Computed values

PET-MAD-S 1.6 (machine-learned potential) predicts that InGaAl4Sb6 [P3m1] has an average volume per atom of 30.3 Å^3/atom.

HSE06+D3(BJ) predicts that PtTiNb2S8 [P3m1] has a calculated electronic band gap of 0.00 eV.

PBEsol gives baria [P63mc, no. 186] an average volume per atom of 23.6 Å^3/atom.

r2SCAN predicts that Ag2AlBO4 [I-4, no. 82] (remark: doubtful) has a hole effective mass m_h* harmonically averaged over directions of 2.975 m₀.

PBEsol predicts that BeMg3SeTeS2 [Cm, no. 8] (+1.6% axial strain in the [010] direction) has a softest optical mode frequency at q = 0 (negative if unstable) of 58.09 cm-1, an orientationally averaged electronic relative permittivity ε_r,∞ of 5.111 and an orientationally averaged refractive index in the long-wavelength limit of 2.261.

PET-OMat-S (machine-learned potential) predicts that Cu2In3 [P-3m1, no. 164] (lattice fixed to that of Ni2In3) (remark: without LO-TO splitting) has a maximum zone-center phonon frequency (no LO-TO splitting) of 209 cm-1.

In experiments on SnO (tetragonal, P4/nmm), the density is 6.45 g/cm³ (298 K). HSE06 predicts that tin(II) oxide [P213, no. 198] has a unit-cell parameter a of 5.263 angstrom, a crystallographic density D_x of 6.137 g cm⁻³, an average distance from each atom to its closest neighbor of 2.140 angstrom and an average nearest-neighbor distance around Sn (CN = 3) of 2.140 angstrom.

HSE06 gives ordered Nb2BSn0.5Ge0.5 [P-6m2, no. 187] a formation energy from the elements of -0.59 eV/atom.

SevenNet-0 (machine-learned potential) gives Sc3NbO [Pm-3m, no. 221] an average volume per atom of 17.8 Å^3/atom.

vdW-DF3-opt1 gives Ta3Sn [Pm-3n] (-3.6% biaxial strain in the (001) plane, other dimensions held) a DOS near E_F (about ±0.2 eV) of 1.093 states/eV per atom, a strain energy of 70.86 meV/atom and a mean biaxial stress (tension positive) of -19.12 GPa.

SCAN gives niobium(IV) oxide [Pa-3, no. 205] a DOS near E_F (about ±0.4 eV) of 0.791 states/eV per atom.

When unstrained AgAlSe2 (I-42d) is measured, the band gap is 2.55 eV. HSE06 predicts that silver aluminum diselenide [P3m1, no. 156] (lattice fixed to that of AgAlS2) has a calculated lowest direct band-gap energy E_dir of 2.554 eV.